[r2SCAN+D3] mullite-type BiMn2O5 (remark: in its own antiferromagnetic order): magnetic moment per atom = 0.00 μ_B/atom
[DFT-PBE] orthorhombic GdPd (Cmcm, #63): length of lattice vector a = 3.800 Å, length of lattice vector b = 10.724 Å, unit-cell parameter c = 4.565 Å; vs lab value: a = 3.736, b = 10.55, c = 4.548 Å (diffraction, on the paper's own axes)
[DFT (LDA)] C49 zirconium disilicide: formation energy from the elements = -0.76 eV atom⁻¹; vs lab value: formation enthalpy = -0.559 eV/atom
[HSE06+D3] SmAlO3 (Pnma): mean atomic volume = 10.1 Å³ per atom; vs lab value: volume = 10.46 Å³/atom (diffraction)
[DFT-HSE06] hcp thulium (P6_3/mmc, #194): B0 = 46 GPa; vs lab value: bulk modulus = 44.5 GPa (hcp, 300 K)
[B3LYP] chalcopyrite copper aluminium ditelluride: calculated minimum direct energy gap = 2.29 eV; vs lab value: band gap = 2.06 eV
[HISS] rock-salt TmTe (Fm-3m), 4f electrons in the valence, on the r2SCAN+U structure: calculated band gap Eg = 1.19 eV; vs lab value: band gap = 0.35 eV
[r2SCAN+D4] rock salt europium monoselenide: transverse optical phonon frequency at the Γ point = 137 1/cm; vs lab value: zone-centre TO phonon = 127.8 cm⁻¹ (cubic, 300 K, IR measurement)